Calculated properties

| Compound | Space group | System | lab value | Method | Remark | Result |
|---|---|---|---|---|---|---|
| InAl3O6 | Cm | -0.8% biaxial strain in the (001) plane | - | BLYP | - | calculated band gap 3.48 eV |
| Hf1 S1 Se1 | - | two-dimensional (2D) nanosheet | - | r2SCAN | doubtful | ionization energy 6.15 eV |
| S2 Se6 Sn3 Ti1 | #156 | - | - | PBE+D3(BJ) | - | volume 23.8 Å³/atom |
| As1 In2 N1 | #156 | -0.5% biaxial strain in the (0001) plane | - | r2SCAN | - | density of states within about 0.2 eV of the Fermi level 0.172 states/eV per atom |
| cubic perovskite CaSnO$_3$ | - | - | volume = 12.28 Å³/atom (diffraction) | PBE | - | volume 13.4 Å³/atom |
| Al1 As1 In2 N2 | #44 | - | - | MACE-MPA-0 (machine-learned potential) | without LO-TO splitting | highest zone-center phonon frequency 650 cm-1 |
| Pb4 S1 Se1 Te2 | #123 | +1.5% shear strain between [001] and [110] | - | WC | - | energy relative to the unstrained cell 0.340 meV/atom; shear stress 0.232 GPa |
| Al2 La1 Lu1 O6 | #121 | +1.5% biaxial strain in the (001) plane | - | PBE | - | energy relative to the unstrained cell 4.036 meV/atom; mean in-plane stress, positive in tension 4.212 GPa |
| Au2AgPd | P-6m2 | - | - | SevenNet-l3i5 (machine-learned potential) | - | volume 17.4 Å³/atom |
| Hf2 O6 Pb1 Sr1 | #25 | - | - | PBE | doubtful | hole mass (harmonic mean over directions) 1.701 m_e |
| Bi1 Nb1 O6 Sr2 | #25 | - | - | PBEsol | - | density 5.718 g/cm³; mean distance to the nearest neighbour 2.084 Å; lattice constant a 3.977 Å; lattice constant b 7.819 Å; lattice constant c 5.353 Å; mean distance from the Sr site to its 8 nearest neighbours 2.758 Å |
| rutile (TiO$_2$) | - | +3% biaxial strain in the (100) plane, other dimensions held | - | PET-MAD-S 1.6 (machine-learned potential) | - | lowest optical phonon at the zone centre (negative if imaginary) -229.3 cm⁻¹ |
| La2ScInO6 | P21/c | - | - | PBE | - | mean electron effective mass 0.59 m_e |
| F5 P1 | #194 | - | - | r2SCAN+D3(BJ) | - | calculated band gap 8.46 eV |
| Ag1 Cu2 Ni1 | #8 | - | - | r2SCAN | doubtful: it includes the strain energy of another functional's geometry | formation energy 0.17 eV/atom |
| Pb2LaBiO6 | P4/mmm | - | - | SevenNet-0 (machine-learned potential) | without LO-TO splitting | highest zone-center phonon frequency 619 cm-1 |
| ordered Mg$_{0.5}$Cd$_{0.5}$S | #166 | - | - | PBE | - | lowest optical phonon at the zone centre (negative if imaginary) 106.7 cm⁻¹; mean electronic relative permittivity 6.885; long-wavelength refractive index (mean over directions) 2.624 |
| Ge1 S1 Se1 Sn1 | - | two-dimensional (2D) nanosheet, +2% uniaxial strain along a shortest lattice vector | - | PBEsol | - | transverse strain in the plane -1.565 % |
| ordered PdGe$_{0.25}$Si$_{0.75}$ | #6 | -3% biaxial strain in the (010) plane, other dimensions held | - | LAK | - | density of states within about 0.2 eV of the Fermi level 0.207 states/eV per atom |
| ScPb2SbO6 | P4/mmm | - | - | MACE-MPA-0 (machine-learned potential) | - | volume 13.8 Å³/atom |
| ZrHf2O6 | C222 | on the lattice of GeHf2O6 | - | MACE-MPA-0 (machine-learned potential) | - | lowest optical phonon at the zone centre (negative if imaginary) -167.0 cm⁻¹ |
| Hf3 Nb4 | #42 | - | - | PET-OMat-S (machine-learned potential) | - | lowest optical phonon at the zone centre (negative if imaginary) -49.91 cm⁻¹ |
| ordered Ga$_{0.6}$Al$_{0.4}$P | #160 | on the lattice of Ga3Al2As5 | - | HSE06 | - | calculated smallest direct gap 2.134 eV |
| ordered CoGe$_{0.25}$Si$_{0.75}$ | #146 | at 1.5 GPa | - | PBE | - | volume 11.2 Å³/atom |